Calculated properties

With r2SCAN meta-GGA, we obtain for Ta₂WC₃ (P3̄m1) a net magnetic moment of 0.00 μB per atom. Calculations on BaRu₂Ga₆ (I4/mmm) with r2SCAN meta-GGA yield a net magnetic moment of 0.00 μB per atom. With PBE0, we obtain for CaLuScO₄ (Pnma) a net magnetic moment of 0.00 μB per atom. Calculations on Be₂GaAlAs₂Te₂ (Pm) with HSE06 hybrid DFT yield a computed least direct gap of 2.01 eV and a computed band gap with spin-orbit coupling of 1.77 eV. Calculations on Zr2HSe (P4/nmm) with r2SCAN+rVV10 yield a formation energy of -0.98 eV per atom. With r2SCAN meta-GGA, we obtain for Pt₄Ga₃Ge₅ (P4̄3m) a bulk modulus of 133 GPa. Calculations on Sc₃Bi₂I₂ (R3̄m) with r2SCAN+D4 yield a bulk modulus of 29 GPa. Calculations on orthorhombic perovskite CaCrO₃ with r2SCAN+U yield a density of 4.44 g/cm³ and an energy above competing phases of 46 meV/atom. With HSEsol, we obtain for Mg₂TeSe (R3m) a volume of 29.3 Å³ per atom. With a search for hops corrected in HSE06 (with a learned potential, which alone relaxed some or all structures), we obtain for Bi2O3 (P-421c) (ion: Cu, by: interstitial, directions: 1) a migration barrier for interstitial Cu along the easiest path, by HSE06 of 0.47 eV. With r2SCAN meta-GGA, we obtain for YAu₃Zn₂ (P6₃/mmc) a shear modulus of 31 GPa and a Young's modulus of 84 GPa. Calculations on CaHg3Cd3O6(OH)Cl (P-3m1) with HSE06+D3 yield a computed band gap of 2.35 eV. Calculations on the (001) surface of CuInTeS (I212121) with r2SCAN+rVV10 yield a surface energy of 0.57 J/m². With r2SCAN+rVV10, we obtain for Sn₂GeO₆(1 0 1̄) surface (P2₁/c) a surface energy of 1.65 J/m². Calculations on Sc₂InN (P6₃/mmc) with GGA-PBEsol yield a shear modulus of 73 GPa and a Young's modulus of 179 GPa. Calculations on Sc₅Zr₂N₉ (P4/mmm) with r2SCAN meta-GGA yield a net magnetic moment of 0.00 μB per atom. With r2SCAN+rVV10, we obtain for Bi₆TeO₁₂ (R3̄) a volume of 15.3 Å³ per atom. With HSE06 hybrid DFT, we obtain for Ca₂ErTaO₆ (Pc) (remark: 4f levels left out) a computed band gap of 6.15 eV. With r2SCAN meta-GGA, we obtain for NaCaVO₄ (Cmcm) a shear modulus of 38 GPa and a Young's modulus of 97 GPa. Calculations on K₂ZnZrSe₃S (Cm) with r2SCAN meta-GGA yield a volume of 25.8 Å³ per atom. With r2SCAN+rVV10, we obtain for PtCuZn₂ (I4/mmm) a net magnetic moment of 0.00 μB per atom. Calculations on Ir₂FeGa(3 3 1) surface (Fm3̄m) with r2SCAN meta-GGA yield a surface energy of 2.14 J/m². Calculations on Cu₅O₄Cl (P2₁/m) with r2SCAN+U+rVV10 yield a net magnetic moment of 0.20 μB per atom. Calculations on Pb₃O₄ (P2₁/c) with r2SCAN meta-GGA yield a formation energy of -1.12 eV per atom. As measured, Pb3O4 (P42/mbc) has a formation enthalpy of -718.6 kJ/mol (298 K, Kubaschewski thermochemical tables). With r2SCAN+rVV10, we obtain for Be₂InPN₄ (I4̄2m) a shear modulus of 131 GPa and a Young's modulus of 324 GPa. Calculations on interstitial H in W2Be3Si (P4332) with r2SCAN meta-GGA yield a binding energy of one added H atom of -1.40 eV, a volume that one added H atom takes up of 3.0 Å³ and a change of the cell's net moment with one H atom added of 0.00 μB. Calculations on Y₂NiN (Cmcm) with r2SCAN meta-GGA yield a shear modulus of 65 GPa and a Young's modulus of 164 GPa. Calculations on KBaFe3Co3 (Amm2) with r2SCAN meta-GGA yield a formation energy of 0.57 eV per atom. Calculations on Sr₃Bi₃Ge₃(OH)₂Se₉F(0 0 1) surface (C2/m) with r2SCAN+rVV10 yield a surface energy of 0.13 J/m². With r2SCAN meta-GGA, we obtain for MgNiGa₅ (P4/mmm) a bulk modulus of 80 GPa. With r2SCAN meta-GGA, we obtain for Y3Ga5O12 (Ia-3d) a net magnetic moment of 0.00 μB per atom. With r2SCAN meta-GGA, we obtain for Ti₁₂Rh₈Au₅ (I4/mmm) (remark: the magnetic order is undecided) a largest atomic moment of 0.73 μB, a magnetisation of 0.21 T, a size of the spin polarisation at Fermi level of 5 % and a lead of parallel spins over the best other order of 1 meV per magnetic atom.